First-principles data

SbI2, 2D sheet by r²SCAN → calculated electronic band gap 0.00 eV
Pb5Ge3O8 in No. 8 by rev-vdW-DF2 (remark: doubtful) → reciprocal of the direction-averaged inverse hole effective mass 4.236 mₑ
ZrNb7N8 in No. 47 by vdW-DF-C09 → volume per atom 10.8 A^3/atom
Ba2YNbO6 in Fm-3m by HSEsol → calculated electronic band gap 4.34 eV [measured: band gap = 3.8 eV (powder, diffuse reflectance)]
rutile TiO2 in No. 136 by GGA-PBEsol → total (electronic + ionic) dielectric constant 446.3 [measured: static permittivity = 96 (rutile)]
In3Al5N8 in No. 156, +2.25% shear, axes [1-100] and [0001] by PET-OMat-S (machine-learned potential) → elastic strain energy 1.444 meV atom⁻¹, τ 1.611 GPa
SbBN2 in No. 160 by GGA-PBE → DOS near EF (about ±0.2 eV) 0.240 states/eV per atom, average electron speed at the Fermi level 4.779 10⁵ m/s
Sr2HfPbO6 in No. 123 by revPBE (remark: doubtful: it includes the strain energy of another functional's geometry) → E_f -2.38 eV/atom
NbSi3C4 in P3m1 by GGA-PBEsol → ρ 4.162 g/cm3, average nearest-neighbour interatomic distance 1.927 Å, a-axis length 3.132 Å, c-axis length 21.15 Å, average distance from the Nb site to its 4 nearest neighbors 2.055 Å
In2Ga2S3Se in No. 156, (0001) biaxial strain, ε = +1.5% by revPBE+D3(BJ) → calculated electronic band gap 0.67 eV
GeC in No. 8, +1.2% axial strain in the [010] direction by GGA-PBEsol → longest center-to-vertex distance in the Ge coordination polyhedron 2.551 Å, mean ε_trans -0.174 %
InGa3Sb4 in P-43m, -2.25% biaxial strain in the (111) plane by B3LYP (remark: doubtful: the run may have ended in a false, metastable or unconverged electronic or spin state) → calculated electronic band gap 0.60 eV [measured: unstrained Ga0.75In0.25Sb (alloy, F-43m): band gap = 0.5 eV (polycrystal, 300 K, electrical and optical)]
Mn3Ge in No. 223, +2% axial strain in the [001] direction by SevenNet-l3i5 (machine-learned potential) → elastic strain energy 1.285 meV atom⁻¹, tension-positive uniaxial stress 1.729 GPa
NbMoCN in C2, -2% biaxial strain in the (001) plane by GGA-PBEsol → volume per atom 10.2 A^3/atom
GaP by PBE0@PBE → calculated minimum direct energy gap 3.475 eV [measured: smallest direct gap = 2.8 eV]
Sc2InGaO6 in No. 164 by GGA-PBEsol → a-axis length 3.368 Å, c-axis length 12.40 Å, ρ 5.049 g/cm3, average nearest-neighbour interatomic distance 2.062 Å
FeGe2 in No. 69, (110) biaxial strain, ε = -1% by GGA-PBEsol → a-axis length 4.834 Å, length of lattice vector b 8.278 Å, c-axis length 8.165 Å, ρ 8.177 g/cm3, average nearest-neighbour interatomic distance 2.476 Å, minimum first-shell distance around Fe 2.417 Å [measured: unstrained FeGe2 (tetragonal, I4/mcm): density = 7.7 g/cm³]
Ta3N5 in No. 44, (001) biaxial strain, ε = -1.5% by LDA → reciprocal of the direction-averaged inverse hole effective mass 0.433 mₑ, elastic strain energy 9.524 meV atom⁻¹, average in-plane stress (tensile positive) -9.059 GPa
PdCoGeSi in No. 99 by GGA-PBEsol → volume per atom 13.2 A^3/atom
GaAl2B3N6 in No. 156, +4.5% shear, axes [11-20] and [1-100] by GGA-PBEsol → reciprocal of the direction-averaged inverse hole effective mass 0.709 mₑ, elastic strain energy 6.581 meV atom⁻¹, τ 5.439 GPa
Ca2SO in No. 123 by HSE06@PBE → calculated electronic band gap 3.95 eV
BaHfFe2Si2 in No. 99 by SevenNet-0 (machine-learned potential) → E_f -0.40 eV/atom
CuAl3 in No. 123 by EAM (force field) (remark: without LO-TO splitting) → highest optical phonon frequency at Γ 289 cm-1
half-Heusler ZrNiSn, (001) biaxial strain, ε = -1% by GGA-PBEsol → ρ 8.092 g/cm3, average nearest-neighbour interatomic distance 2.616 Å, minimum first-shell distance around Sn 2.616 Å, longest center-to-vertex distance in the Sn coordination polyhedron 2.616 Å, εzz (z normal to the (001) plane) 0.586 % [measured: unstrained ZrNiSn (MgAgAs type, F-43m): density = 7.81 g/cm³ (X-ray density, X-ray powder diffraction)]
LaLu2SbO6 in No. 155 by GGA-PBE → ρ 8.023 g/cm3, average nearest-neighbour interatomic distance 2.203 Å, a-axis length 5.911 Å, c-axis length 14.50 Å, average distance from the Lu site to its 6 nearest neighbors 2.205 Å
CdZnTe2 in No. 156 by PET-MAD-S 1.6 (machine-learned potential) → volume per atom 31.8 A^3/atom
FeNiP4 in No. 123 by GGA-PBE → a-axis length 3.862 Å, c-axis length 5.410 Å
LuF3 in P-3m1, at 12 GPa by GGA-PBEsol (remark: without LO-TO splitting) → highest optical phonon frequency at Γ 532 cm-1 [measured: LuF3 (Pnma) at ambient pressure: highest zone-centre phonon = 528 cm⁻¹ (295 K, polarized Raman)]
Al3InN4 in Pm-3m, -2% uniaxial strain along [110] by SCAN → calculated minimum direct energy gap 4.141 eV
In4GaAs3N8 in No. 156 by PET-OMAD-S (machine-learned potential) → E_f 0.28 eV/atom
NbSiC2 in P3m1, -2% biaxial strain in the (0001) plane by GGA-PBE → a-axis length 3.147 Å, c-axis length 16.77 Å, ρ 5.021 g/cm3, average nearest-neighbour interatomic distance 1.954 Å, minimum first-shell distance around C 1.893 Å, longest center-to-vertex distance in the C coordination polyhedron 2.161 Å
In3GaN4 in No. 221 by PET-OMAD-S (machine-learned potential) → incompressibility 179 GPa